{"compound": "HfGeO4", "space_group": "I41/a", "expt.": "volume 10.34 Å³/atom (diffraction)", "method": "r²SCAN", "volume per atom [A^3/atom]": 10.3}
{"compound": "ZrCl3", "space_group": "P63/mcm", "expt.": "ZrCl3 (phase not stated): formation enthalpy -170.7 kcal/mol (298 K)", "method": "r2SCAN-L", "formation enthalpy [eV atom⁻¹]": -1.99}
{"compound": "tetragonal strontium molybdate(VI)", "expt.": "longitudinal speed of sound 5.106 km/s (298 K, Hill average from single-crystal elastic constants, ultrasonic pulse), transverse speed of sound 2.83 km/s (298 K, Hill average from single-crystal elastic constants, ultrasonic pulse), Debye temperature 252 K (scheelite, from elastic constants)", "method": "revPBE+D3", "longitudinal sound speed cl [km/s]": 4.87, "transverse sound velocity [km/s]": 2.68, "ΘD [K]": 359}
{"compound": "B20 MnSi", "space_group": "P213", "expt.": "formation enthalpy -0.305 eV/atom (298 K)", "method": "vdW-DF2", "formation enthalpy [eV atom⁻¹]": -0.12}
{"compound": "monoclinic tungstia", "space_group": "P2₁/c", "expt.": "volume 13.22 Å³/atom (diffraction)", "method": "PBE+U", "volume per atom [A^3/atom]": 14.2}
{"compound": "cotunnite (plumbous chloride)", "expt.": "band gap 4.86 eV (probably a direct gap, at an unstated temperature, from optical spectra, on microcrystals embedded in NaCl)", "method": "MS2", "calculated direct gap Eg^dir [eV]": 4.25}
{"compound": "rhombohedral bismuth(III) iodide", "expt.": "formation enthalpy -150 kJ/mol (at 298 K)", "method": "rev-vdW-DF2", "formation enthalpy [eV atom⁻¹]": -0.45}
{"compound": "scheelite-type barium molybdate(VI)", "method": "BLYP", "G_iso [GPa]": 22.2, "aggregate Young's modulus [GPa]": 58.2, "isotropic Poisson ratio ν": 0.313, "C11 [GPa]": 82.3, "C12 [GPa]": 41.9, "C13 [GPa]": 36.5}
{"compound": "Cs₂ZnGe₃Te₈", "space_group": "P2₁2₁2₁", "expt.": "volume 35.86 Å³/atom (293 K, diffraction)", "method": "revTPSS", "volume per atom [A^3/atom]": 37.0}
{"compound": "CaV₂O₆ (calcium metavanadate)", "space_group": "C2/m", "expt.": "formation enthalpy -2.6824 eV/atom (single crystal, 298 K)", "method": "r²SCAN", "formation enthalpy [eV atom⁻¹]": -2.82}
{"compound": "β-strontium carbodiimide", "method": "HSEsol", "calculated band gap Eg [eV]": 4.31}
{"compound": "TaCl₄ (tantalum(IV) chloride)", "space_group": "C2/m", "method": "r2SCANh", "calculated band gap Eg [eV]": 2.12}
{"compound": "ZrS3", "space_group": "P21/m", "method": "LDA", "volume per atom [A^3/atom]": 19.6}
{"compound": "rhombohedral cesium trichlorogermanate", "method": "PBE+D3", "formation enthalpy [eV atom⁻¹]": -1.50}
{"compound": "perovskite erbium ferrite", "method": "RPBE", "electronic dielectric constant": 10.1}
{"compound": "chalcopyrite copper aluminium ditelluride", "method": "r²SCAN", "volume per atom [A^3/atom]": 27.4}